Calculated properties

HSE06@PBE predicts that CdZnSSe (R3m) has a theoretical smallest direct gap of 2.142 eV. In the lab, Cd0.5Zn0.5S0.5Se0.5 (wurtzite, P63mc) shows a band gap of 2.45 eV (film, 300 K, optical transmission).
HSE06@PBE gives BaCaZr2O6 (P4/mmm, No. 123) (at 10 GPa) a theoretical smallest direct gap of 5.510 eV.
DFT (PBE) predicts that Sc2InGa2N5 (R-3m, No. 166) ((0001) biaxial strain, ε = +0.75%) has a theoretical smallest direct gap of 1.487 eV.
DFT (r2SCAN) predicts that GaAl2N3 (P3m1, No. 156) has a theoretical smallest direct gap of 3.540 eV. Experiment gives GaAl2N3 (alloy, P63mc) a band gap of 4.87 eV (film, optical transmittance and reflectance).
DFT (LDA) predicts that CuBiS2 (R-3m, No. 166) (same cell size and shape as CuBiSe2) has a theoretical smallest direct gap of 0.830 eV. Experiment gives unstrained CuBiS2 (Pnma) a band gap of 1.65 eV.
HSE06@PBE predicts that a two-dimensional crystal of HfSSe (under an in-plane biaxial strain of +0.8%) has a theoretical smallest direct gap of 2.625 eV.
DFT (LDA) gives InGa2AlAs4 (Cm, No. 8) (-0.75% [001] uniaxial strain) a theoretical smallest direct gap of 0.522 eV.
GW (G0W0@PBE) predicts that AlN (F-43m) (+1.5% uniaxial strain along [111], other dimensions held) has a theoretical smallest direct gap of 5.387 eV. Experiment gives AlN (F-43m) a smallest direct gap of 5.93 eV (film, spectroscopic ellipsometry).
DFT (PBE) gives GaAl3B2P6 (Cm, No. 8) ((100)-plane biaxial strain: -4.5%, cell clamped out of plane) a theoretical smallest direct gap of 0.549 eV.
LDA (VWN) gives cubic perovskite YAlO3 (Pm-3m) (at 2.5 GPa) a theoretical smallest direct gap of 3.396 eV.
PBE+D3(BJ) gives antifluorite lithium telluride a theoretical smallest direct gap of 3.461 eV.
mBJ gives Sr2ZrSnO6 (P4/m, No. 83) a theoretical smallest direct gap of 5.024 eV.